Calculated properties

MACE-MPA-0+D3(BJ) (machine-learned potential) run on Ba2TiSnO6 (Fm-3m, No. 225), neutral vacancy on the Sn sublattice, 40-atom cell, from the pure elements finished: formation energy = 9.73 eV
PET-OMat-S (machine-learned potential) run on InGaAlAs3 (P3m1), (11-20) surface, 4.1 Å film finished: surface energy γ = 0.43 J m-2
PET-MAD-S 1.6 (machine-learned potential) run on W3GeSi5 (Cm) finished: bulk modulus K = 197 GPa
r2SCAN run on IrPtNi2Si4 (Pm, No. 6), Ni-site Ag (site 2 of 2), 1 in 8 finished: mean density of states in a window of roughly ±0.4 eV centred on EF = 0.265 states/eV per atom
PBE run on WO2 (P21/c) finished: cell volume per atom = 10.2 Å^3/atom [experiment: volume = 11.09 Å³/atom (diffraction)]
PBEsol run on GaAlAsSb (R3m, No. 160), (11-20)-oriented surface, 10.5 Å film finished: average nearest-neighbour interatomic distance = 2.503 Å, film thickness (nucleus to nucleus) = 9.246 Å, minimum nearest-neighbour distance = 2.432 Å
PBEsol run on RbFe2As2 (I4/mmm, No. 139), (101)-oriented surface, 10.7 Å film (remark: doubtful) finished: computed band gap = 0.00 eV [experiment: bulk RbFe2As2 (I4/mmm): band gap = 0 eV (a metal, no gap)]
PBE+D3(BJ) run on In4AlAs2Sb3 (Cm, No. 8), (010)-oriented surface, 4.5 Å film finished: computed band gap = 1.40 eV
PBEsol run on Sc2GaAlN4 (P3m1, No. 156), neutral vacancy on the N sublattice (next to 4 Sc), 32-atom cell finished: largest atomic spin magnetic moment = 0.134 μB
HSE06@PBE run on HfSnO4 (Cm), neutral Hf-on-Sn antisite (site 2 of 2), 36-atom cell finished: computed largest energy gap near the Fermi level = 4.666 eV, computed E_LUMO − E_HOMO = 4.666 eV
rSCAN run on AgCrSTe (Cm) finished: largest atomic spin magnetic moment = 3.061 μB
LDA run on NbSe2, neutral vacancy on the Nb sublattice in a sheet, 36-atom cell finished: thickness between the outermost atoms = 3.428 Å, average outward displacement of the defect's nearest neighbors = 0.007 Å, maximum change in position of a host atom = 0.107 Å